Simulation summary

## V4MnSb2 [I4/mcm]
DFT (PBE) results
magnetic moment per atom: 0.00 μ_B/atom

## Pd3Ni3Mn2N2 [P4mm], +0.8% uniaxial strain along [001]
DFT (PBE) results
magnetic moment per atom: 1.01 μ_B/atom

## La3Mn2O7 [Cmcm]
PBE+U results
magnetic moment per atom: 0.75 μ_B/atom

## MnNiP [P-62m], +0.8% biaxial strain in the (0001) plane
DFT (PBE) results
magnetic moment per atom: 0.79 μ_B/atom

## BeCr3Al9 [P6_3/mmc]
DFT (PBE) results
magnetic moment per atom: 0.00 μ_B/atom

## VAlO3 [R-3], -3% biaxial strain in the (0001) plane
DFT (PBEsol) results
magnetic moment per atom: 0.20 μ_B/atom

## strontium iron niobate [P4/mmm]
DFT-LDA results
remark: not the ground state
magnetic moment per atom: 0.33 μ_B/atom

## Fe3NiO4 [Pmmm], -2% biaxial strain in the (001) plane
DFT-LDA results
remark: doubtful
magnetic moment per atom: 1.67 μ_B/atom

## Fe2AlB2 MAB phase
DFT (PBEsol) results
magnetic moment per atom: 0.51 μ_B/atom
expt.: saturation moment per atom = 0.5 μB (orthorhombic AlFe2B2 type, powder, SQUID magnetometry)

## Ca3MnReO7 [I4mm]
revPBE results
remark: doubtful
magnetic moment per atom: 0.27 μ_B/atom

## CuZn3O4 [P3m1]
DFT (PBE) results
magnetic moment per atom: 0.05 μ_B/atom

## 2H-barium manganite [P6_3/mmc], +1.5% biaxial strain in the (0001) plane
DFT (PBEsol) results
magnetic moment per atom: 0.60 μ_B/atom

## La2FeAlO6 [P4/mmm]
DFT (PBEsol) results
magnetic moment per atom: 0.23 μ_B/atom

## Ba2NiCdC6 [Fm-3m]
DFT-LDA results
magnetic moment per atom: 0.00 μ_B/atom

## L12 MnPt3, spins alternating (001) planes
DFT (PBEsol) results
magnetic moment per atom: 0.00 μ_B/atom
expt.: MnPt3 (Pm-3m): saturation moment per atom = 1.01 μB

## BaFe2B2O6 [I4/mcm]
r2SCAN meta-GGA results
magnetic moment per atom: 0.00 μ_B/atom

## NiCd2ZnSe4 [Pm]
DFT (PBEsol) results
magnetic moment per atom: 0.23 μ_B/atom

## Ba2RuTaO6 [Fm-3m]
DFT (PBE) results
magnetic moment per atom: 0.10 μ_B/atom

## Bi2RuFeO6 [C2/m], at 4.5 GPa
DFT (PBEsol) results
magnetic moment per atom: 0.39 μ_B/atom

## Fe2RhCo [P4/mmm], +1.12% shear strain between [100] and [001]
DFT (PBEsol) results
magnetic moment per atom: 2.14 μ_B/atom

## FeMnPtNi [P2/m]
DFT (PBE) results
remark: not the ground state
magnetic moment per atom: 1.44 μ_B/atom

## VCr7Co4As12 [Pm]
DFT (PBE) results
magnetic moment per atom: 0.14 μ_B/atom

## ZrTi2Cr2N5 [R3m]
r2SCAN meta-GGA results
remark: doubtful
magnetic moment per atom: 0.45 μ_B/atom

## TiV3O8 [C2/m], +2.25% shear strain between [100] and [010]
DFT (PBEsol) results
magnetic moment per atom: 0.25 μ_B/atom